We ran PET-OMat-S (machine-learned potential) on B2NP [No. 26] and found that its lowest optical-branch frequency at the BZ center (negative for an imaginary mode) is 247.8 1/cm, its direction-averaged lattice contribution to the thermal conductivity at 300 K is 107.1 W m-1 K-1 and its mean κ_lat of the monoisotopic crystal at T = 300 K is 114.5 W m-1 K-1.

When NiBa3O4 [No. 167] (uniaxial strain ∥ [11-20]: -1.2%) is calculated with DFT-PBEsol, the largest atomic spin magnetic moment is 1.228 Bohr magnetons, the strain energy is 0.921 meV/atom and the uniaxial stress (tension positive) is -1.401 GPa.

We ran DFT-HSE06 on InLi2BS4 [No. 82] and found that its density is 2.970 g/cc, its average nearest-neighbor distance ⟨dNN⟩ is 2.131 Å, its lattice parameter a is 5.513 Å, its lattice parameter c is 9.851 Å and its mean bond length between the Li site and its 4 nearest neighbours is 2.447 Å.

When high-temperature BaGeO3 is calculated with DFT-PBEsol, the density is 5.120 g/cc, the average nearest-neighbor distance ⟨dNN⟩ is 1.924 Å, the lattice parameter a is 4.566 Å, the b-axis length is 5.702 Å, the lattice parameter c is 12.85 Å and the average distance between Ge and its 4 nearest neighbours is 1.775 Å. In experiments on BaGeO3 (hexagonal), the density is 4.73 g/cm³.

When ZnCd4S2Te3 [No. 160] is calculated with DFT (LDA), the mean atomic volume is 28.5 Å^3/atom.

When Sn2Si2CGe3 [No. 38] (-4.5% strain along [001], no Poisson relaxation) is calculated with DFT-HSE06, the strain energy is 18.33 meV/atom and the uniaxial stress (tension positive) is -6.019 GPa.

When SiAsS [No. 2] (uniaxial strain ∥ [100]: +2.4%) is calculated with PET-MAD-S 1.6+D3(BJ) (machine-learned potential), the mean atomic volume is 23.3 Å^3/atom.

When Al5AsSb4 [I-4] is calculated with PET-OMat-S+D3(BJ) (machine-learned potential), the mean atomic volume is 27.7 Å^3/atom.

We ran GFN1-xTB (tight binding) on Al4PAs3 [No. 121] and found that its lowest optical-branch frequency at the BZ center (negative for an imaginary mode) is 67.58 1/cm.

When HgP2 [No. 194] is calculated with DFT-PBEsol, the formation enthalpy is 0.04 eV/atom.

We ran DFT-HSE06 on Al4NiPdY2 [No. 38] (lattice parameters set to Y2PdAuAl4 values) and found that its density of states within about 0.2 eV of the Fermi energy is 0.425 states/eV per atom.

When Pt6SiGe3 [No. 12] (uniaxial strain ∥ [100]: -0.8%) is calculated with DFT (LDA), the density of states within about 0.2 eV of the Fermi energy is 0.382 states/eV per atom.

When RuCuAg2 [No. 99] is calculated with SCAN+rVV10, the density of states within about 0.2 eV of the Fermi energy is 0.898 states/eV per atom and the mean Fermi velocity ⟨vF⟩ is 3.612 10⁵ m/s.

When ScGaAl2N4 [Pmm2] is calculated with vdW-DF2 (remark: without LO-TO splitting), the maximum zone-center phonon frequency (no LO-TO splitting) is 673 1/cm.

We ran SCAN+rVV10 on AlRuZr [No. 189] and found that its mean atomic volume is 16.8 Å^3/atom.

When SnCa6Se2S6 [No. 225] is calculated with DFT-PBEsol, the reciprocal of the direction-averaged inverse hole effective mass is 0.483 m_e, the isotropic shear modulus μ (Hill approximation) is 32.44 GPa, the Young's modulus E in the Hill approximation is 80.13 GPa, the C11 is 110.0 GPa and the C12 is 20.59 GPa.

We ran DFT-r2SCAN on Cd3MnO4 [No. 47] (lattice parameters set to MgCd3O4 values) and found that its density of states within about 0.2 eV of the Fermi energy is 0.109 states/eV per atom, its near-EF spin polarization is 89.57 % and its largest atomic spin magnetic moment is 4.390 Bohr magnetons.

When Al2PdZr [No. 63] is calculated with DFT-PBEsol, the density of states within about 0.2 eV of the Fermi energy is 0.431 states/eV per atom, the isotropic shear modulus μ (Hill approximation) is 68.25 GPa, the Young's modulus E in the Hill approximation is 175.5 GPa, the Hill-averaged Poisson ratio is 0.286, the polycrystalline longitudinal elastic wave velocity vl is 6.047 km/s and the transverse sound velocity vt of the polycrystalline aggregate is 3.312 km/s.

When Zr3O [No. 167] is calculated with SG4, the mean atomic volume is 17.5 Å^3/atom. Experiment gives it a volume of 17.83 Å³/atom (diffraction).

We ran MACE-MPA-0 (machine-learned potential) on PdTl2Cl3Br [No. 38] (+1.6% strain along [001], no Poisson relaxation) and found that its strain energy is 0.417 meV/atom and its uniaxial stress (tension positive) is 0.246 GPa.

When Pd2TiHf3 [No. 99] (-2.4% (001) biaxial strain, out-of-plane dimension fixed) is calculated with MACE-MPA-0 (machine-learned potential) (remark: without LO-TO splitting), the maximum zone-center phonon frequency (no LO-TO splitting) is 254 1/cm.

When GaAlBi2 [I-42d] is calculated with DFT-r2SCAN, the density is 6.637 g/cc, the average nearest-neighbor distance ⟨dNN⟩ is 2.752 Å, the lattice parameter a is 6.362 Å, the lattice parameter c is 12.73 Å and the mean bond length between the Bi site and its 4 nearest neighbours is 2.755 Å.

We ran r²SCAN+SOC on NbCo2Zn [Fm-3m] and found that its density of states within about 0.2 eV of the Fermi energy is 0.470 states/eV per atom, its largest atomic spin magnetic moment is 0.787 Bohr magnetons and its magnitude of the largest atomic orbital magnetic moment is 0.017 Bohr magnetons.

We ran DFT-HSE06 on InZn2Ca2 [No. 71] and found that its theoretical VBM–CBM gap is 0.00 eV.

We ran r²SCAN+D3(BJ)-ATM on tetragonal SrHfO3 [I4/mcm] and found that its formation enthalpy is -3.69 eV/atom. In the lab, SrHfO3 (Pnma) shows a formation enthalpy of -3.6969 eV/atom (298 K).

We ran DFT-r2SCAN on Mg2Cs2PAs [No. 99] (remark: without LO-TO splitting) and found that its maximum zone-center phonon frequency (no LO-TO splitting) is 315 1/cm.

We ran MACE-MPA-0 (machine-learned potential) on NiRu2W [No. 123] (+2% strain along [001], no Poisson relaxation) and found that its strain energy is 6.069 meV/atom and its uniaxial stress (tension positive) is 6.995 GPa.

When GaSi2Ge [No. 160] is calculated with PET-OMat-S (machine-learned potential), the C44 is 17.16 GPa, the Hill-averaged Poisson ratio is 0.380, the polycrystalline longitudinal elastic wave velocity vl is 4.367 km/s, the transverse sound velocity vt of the polycrystalline aggregate is 1.921 km/s and the Debye characteristic temperature from elastic data is 243.4 K.

When CaSr3N2Br2 [No. 6] is calculated with DFT-PBEsol, the average distance between Sr and its 3 nearest neighbours is 2.598 Å and the average distance between Ca and its 3 nearest neighbours is 2.486 Å.

We ran PET-OMat-S (machine-learned potential) on Fe5Mn [No. 10] and found that its mean atomic volume is 11.3 Å^3/atom.

When Ca2K2IBr5 [No. 38] is calculated with DFT-HSE06, the theoretical VBM–CBM gap is 4.65 eV.

We ran BEEF-vdW on ZnCd3S3Te [No. 156] (remark: without LO-TO splitting) and found that its maximum zone-center phonon frequency (no LO-TO splitting) is 299 1/cm.